## RbZnCrCl6 in P312
HSE06 results
calculated minimum direct band gap: 4.18 eV

## Cs2AgU2S6 in C2/m
HSE06 results
calculated minimum direct band gap: 0.53 eV

## BaSeF6 in R-3m
HSE06 results
calculated minimum direct band gap: 5.31 eV
calculated E_gap with SO coupling: 5.18 eV

## Ba2FeV2O9 in P21/m
r²SCAN+U results
calculated minimum direct band gap: 0.76 eV

## La2B4O9 in P-1
HSE06 results
calculated minimum direct band gap: 6.91 eV
calculated E_gap with SO coupling: 6.88 eV

## ordered Mg0.5Zn0.5S in P-4m2
GW (G0W0@r²SCAN) results
calculated minimum direct band gap: 4.49 eV
QP renormalization factor Z_VBM: 0.78
quasiparticle renormalization factor Z at the CBM: 0.82
calculated E_gap with SO coupling: 4.46 eV
calculated lowest direct bandgap including spin-orbit interaction: 4.46 eV

## Rb3TlCl6 in P21/c
HSE06 results
calculated minimum direct band gap: 3.57 eV
calculated E_gap with SO coupling: 3.56 eV
calculated lowest direct bandgap including spin-orbit interaction: 3.56 eV

## SrAg2GeF8 in P2/m
r2SCAN results
calculated minimum direct band gap: 2.19 eV

## BaP10 in Cmc21
GW (G0W0@r²SCAN) results
calculated minimum direct band gap: 2.11 eV
QP renormalization factor Z_VBM: 0.75
quasiparticle renormalization factor Z at the CBM: 0.77
calculated E_gap with SO coupling: 2.05 eV
calculated lowest direct bandgap including spin-orbit interaction: 2.11 eV

## Rb5PuO4 in P-1
HSE06 results
calculated minimum direct band gap: 0.49 eV

## Sr2SnO4 (strontium orthostannate) in P42/ncm
HSE06 results
calculated minimum direct band gap: 4.57 eV
calculated E_gap with SO coupling: 4.58 eV
calculated lowest direct bandgap including spin-orbit interaction: 4.58 eV
experiment: Sr2SnO4 (Cmce): optical gap = 4.6 eV (roughly, at an unstated temperature, by optical absorption)

## Ra2PtH4 in I4/mmm
r2SCAN results
calculated minimum direct band gap: 2.19 eV
calculated E_gap with SO coupling: 1.88 eV

## La3AlTe6 in Cmc21
HSE06 results
calculated minimum direct band gap: 1.87 eV
calculated E_gap with SO coupling: 1.56 eV
calculated lowest direct bandgap including spin-orbit interaction: 1.72 eV

## SnGe2Se6 in C2/c
HSE06 results
calculated minimum direct band gap: 2.01 eV
calculated E_gap with SO coupling: 1.92 eV
calculated lowest direct bandgap including spin-orbit interaction: 1.92 eV

## Rb2NiBr5 in I4mm
r²SCAN+U+rVV10 results
calculated minimum direct band gap: 0.34 eV

## CsRb2PaS4 in C2/m
HSE06 results
calculated minimum direct band gap: 2.93 eV
calculated E_gap with SO coupling: 2.66 eV
calculated lowest direct bandgap including spin-orbit interaction: 2.72 eV

## MgInGaO4 in R3m
HSE06 results
calculated minimum direct band gap: 3.91 eV
calculated E_gap with SO coupling: 3.75 eV

## ErCrO4 in I41/a
r²SCAN+U results
remark: 4f levels left out
calculated minimum direct band gap: 0.89 eV

## Bi4MgO8 in P-1
HSE06 results
calculated minimum direct band gap: 1.86 eV
calculated E_gap with SO coupling: 1.68 eV
calculated lowest direct bandgap including spin-orbit interaction: 1.83 eV

## Cs3Cd2SnF9 in P-3m1
HSE06 results
calculated minimum direct band gap: 4.58 eV
calculated E_gap with SO coupling: 3.68 eV
calculated lowest direct bandgap including spin-orbit interaction: 4.57 eV

## BaAgCuSe2 in Cmme
HSE06 results
calculated minimum direct band gap: 2.26 eV
calculated E_gap with SO coupling: 1.85 eV

## PaNbVO6 in P-31c
HSE06 results
calculated minimum direct band gap: 2.11 eV
calculated E_gap with SO coupling: 2.04 eV

## LaMgAuTe3 in P21/m
HSE06 results
calculated minimum direct band gap: 0.55 eV
calculated E_gap with SO coupling: 0.36 eV
calculated lowest direct bandgap including spin-orbit interaction: 0.45 eV

## C9H9BN6O3 in P63/m
HSE06 results
calculated minimum direct band gap: 4.49 eV
calculated E_gap with SO coupling: 4.49 eV